Computed values

compound; space group; case; expt.; theory; calculated band gap [eV]
Li4NCl; R-3m; -; -; DFT (r2SCAN); 2.27
AgAsP2S6; Pc; -; -; hybrid DFT (HSE06); 2.66
LaTiO2N; I212121; -; -; hybrid DFT (HSE06); 2.32
NaScO2; Fd-3m; -; -; hybrid DFT (HSE06); 5.38
W2P; P4/nmm; non-spin-polarized; -; DFT (PBE); 0.00
Cr2F9; P1; -; -; r2SCANh; 0.55
RaBaHf2O6; P63/mmc; -; -; DD-r2SCANH with spin-orbit coupling; 5.78
LuAuTe2; Pna21; -; -; hybrid DFT (HSE06); 1.29
Rb2LuYO4; Pnnm; -; -; hybrid DFT (HSE06); 5.25
BaBiBS4; C2/m; -; band gap = 2.34 eV (experimental value quoted from Geng et al.); DFT (PBE); 1.96
KCdP; P-6m2; -; -; HSEsol; 0.85
Tl2GeTeO6; R3; -; -; r2SCAN+rVV10; 2.71
YPt5; P6/mmm; -; -; DFT (r2SCAN); 0.00
CrF2; I4/mmm; -; -; DFT (r2SCAN); 1.67
Rb3LuCl6; P21/c; -; -; DFT (PBE); 5.15
LaMnON; Pmmn; -; -; hybrid DFT (HSE06); 1.50